First-principles data

BaSF (100) in C2/m, No. 12, thickness t = 5.9 Å
functional: HSE06
theoretical Eg (direct): 2.881 eV
experiment: bulk BaSF (C2/m): band gap = 2.7 eV (optical reflectance)